Calculated properties

Compound, Symmetry, System, Method, Remark, Result, measured
4H-SiC, P63mc, "Ni substituting for Si (site 2 of 2), 1 in 16", PBEsol, doubtful, substitution energy 4.14 eV, -
(112̄0)-oriented ordered AlAs₀.₂₅Sb₀.₇₅ surface, "P3m1, no. 156", slab thickness = 8.5 Å, MACE-MPA-0 (machine-learned potential), -, γ_surf 0.44 J m⁻², -
(100)-oriented AlIn₂NAs₂ surface, "I4̄m2, no. 119", slab thickness = 7.9 Å, HSEsol, -, calculated Eg 0.51 eV, -
La2PdZnO6, R-3, "Ga substituting for Zn, 1 in 4", HSE06, -, calculated largest energy gap near the Fermi level 2.225 eV; calculated energy gap between occupied and unoccupied states 0.000 eV, -
Zn₂CuAu, "Pmmn, no. 59", -, PET-OMAD-S (machine-learned potential), -, mean atomic volume 13.8 Å^3/atom, Zn2CuAu (Fm-3m): volume 14.26 Å³/atom (diffraction)
Be₂LiNaAs₂, "P3̄m1, no. 164", -, sX-LDA, -, calculated min. direct gap 2.209 eV; hole effective mass (harmonic mean over directions) 0.359 m_e, -
(101̄1)-oriented Ga₆Cu₈Ni surface, "R3̄, no. 148", slab thickness = 11.0 Å, HSEsol, -, WF 4.60 eV, -
GaPd₁₂Mg₃, "P4/mmm, no. 123", -, rev-vdW-DF2, -, electronic density of states near the Fermi level (within about 0.4 eV) 0.830 states/eV per atom, -